Simulation summary

ordered BaGe2Te1.5Se3.5 in F-43m by r2SCAN+rVV10 → volume per atom 31 Å^3/atom
alpha-Si3N4 by r2SCAN → volume per atom 10 Å^3/atom [measured: volume 10.49 Å³/atom (diffraction)]
CaOsB2 in Pnma by r2SCAN → volume per atom 12 Å^3/atom
Mg3KGeAs in P4/nmm by r2SCAN → volume per atom 24 Å^3/atom